{"formula": "Cu1 K1 O1", "sg": "P63/mmc", "xc": "SevenNet-0 (machine-learned potential)", "V/N [Å³ per atom]": 16.7, "experiment": "Cu1 K1 O1 (I-4m2): volume = 19.82 Å³/atom (diffraction)"}
{"formula": "Al1 N3 Sc2", "sg": "Immm", "xc": "GGA-PBE", "V/N [Å³ per atom]": 10.6}
{"formula": "B1 N8 Sc5 Y2", "sg": "P3m1", "case": "pressurized to 9 GPa", "xc": "PET-OMat-S (machine-learned potential)", "V/N [Å³ per atom]": 13.5}
{"formula": "Al3 C5 Hf3", "sg": "P63/mmc", "xc": "GGA-PBE", "V/N [Å³ per atom]": 12.0}
{"formula": "Al1 Ga1 P1 Sb1", "sg": "P3m1", "xc": "GGA-PBE", "V/N [Å³ per atom]": 25.5}
{"formula": "KBiTi2O6", "sg": "I-42m", "xc": "GGA-PBEsol", "V/N [Å³ per atom]": 11.6}
{"formula": "N1 W2", "sg": "I41/amd", "xc": "PET-OMAD-S (machine-learned potential)", "V/N [Å³ per atom]": 12.0}
{"formula": "Si4 Ti1 V1 Zr2", "sg": "Pmm2", "case": "pressurized to 3 GPa", "xc": "AM05", "V/N [Å³ per atom]": 15.5}
{"formula": "Co2 Ni1 Si6", "sg": "P-3m1", "case": "biaxially strained by -1.2% in the (0001) plane", "xc": "GFN1-xTB (tight binding)", "V/N [Å³ per atom]": 13.8}
{"formula": "Si6C", "sg": "R3m", "xc": "GFN1-xTB (tight binding)", "V/N [Å³ per atom]": 18.9}
{"formula": "Co3 Ir2", "sg": "Immm", "case": "biaxially strained by -0.75% in the (001) plane", "xc": "CHGNet 0.3.0 (machine-learned potential)", "V/N [Å³ per atom]": 12.2}
{"formula": "Ga4Te2SeS", "sg": "P3m1", "case": "-2.4% biaxial strain in the (0001) plane", "xc": "PBE+D3(BJ)", "V/N [Å³ per atom]": 25.6}